First-principles data

- HfNb₂Si₂C₅ in #160, -3% biaxial strain in the (0001) plane: r2SCAN perpendicular strain ε⊥ along the (0001) normal 1.956 %
- Co in Fm-3m: vdW-DF-cx density of states within about 0.2 eV of the Fermi energy 1.160 states/eV per atom, average Fermi velocity 3.699 10⁵ m/s, spin polarization around the Fermi energy -73.85 %, modulus of rigidity (Hill average) 112.2 GPa, Hill-averaged Young's modulus 289.8 GPa, stiffness matrix element C11 319.8 GPa; vs expt.: Young's modulus = 199.7 GPa (β (fcc), 298 K), C11 = 225 GPa (298 K); Co (P63/mmc): shear modulus = 79 GPa
- Co-Rh-Zn compound Co₄Rh₅Zn in #123, +2% uniaxial strain along [100]: PBEsol unit cell dimension c 17.51 Å, calculated density 10.92 g cm⁻³, nearest-neighbor distance averaged over all atoms 2.546 Å, shortest center-to-vertex distance in the Co coordination polyhedron 2.520 Å, maximum first-shell bond length around cobalt 2.686 Å, avg. transverse strain εT -0.510 %
- TbNiBi in F-43m: PBEsol B0 87 GPa
- Zr₂NbVO₈F₂ in #8: HSE06 volume per atom 14.1 Å³ per atom
- Ga₄NP₂As in #8, -1.5% uniaxial strain along [001]: PET-OMat-S (machine-learned potential) volume per atom 18.7 Å³ per atom
- CdRhF₆ (cadmium rhodium fluoride) in #148: HSE06 (remark: doubtful: it includes the strain energy of another functional's geometry) formation enthalpy -1.92 eV per atom
- MgCd₂Te₃ (magnesium cadmium telluride) in #8, Cm order: PBEsol energy relative to the Cc ordering -0.274 meV per atom
- Co-Pt-Ni-Ta compound CoPt₃Ni₂Ta₃ in #44: MACE-MPA-0 (machine-learned potential) min. optical phonon freq. at Γ (imag. as negative) -92.57 cm⁻¹
- CaCdNb₄O₁₂ (calcium cadmium niobium oxide) in #12, -1.5% uniaxial strain along [010]: PBEsol strain energy per atom 1.676 meV per atom, tension-positive uniaxial stress -2.641 GPa
- NpZn3 in Pm-3m: PBEsol (remark: not the ground state) calculated density 9.658 g cm⁻³, nearest-neighbor distance averaged over all atoms 2.975 Å, lattice constant a 4.207 Å, average of the 12 shortest interatomic distances from the Zn site 2.975 Å
- MgLa₂SiO₆ in #148: GAM mh* (harmonic average over directions) 1.790 m_0, modulus of rigidity (Hill average) 55.61 GPa, Hill-averaged Young's modulus 148.7 GPa, stiffness matrix element C11 236.8 GPa, stiffness matrix element C12 136.3 GPa, stiffness matrix element C13 77.92 GPa
- ZnMg₂S₃ (zinc magnesium sulfide) in #156: PET-OMat-S (machine-learned potential) formation enthalpy -1.21 eV per atom
- Nb-Au-Al compound Nb₂AuAl₃ in #166: LDA (remark: doubtful: it includes the strain energy of another functional's geometry) formation enthalpy -0.45 eV per atom
- SrSbO₃ in #12: r2SCAN volume per atom 14.3 Å³ per atom
- yttrium heptatantalate (YTa₇O₁₉) in #188, +0.5% biaxial strain in the (0001) plane: HSE06 computed Eg (direct) 4.844 eV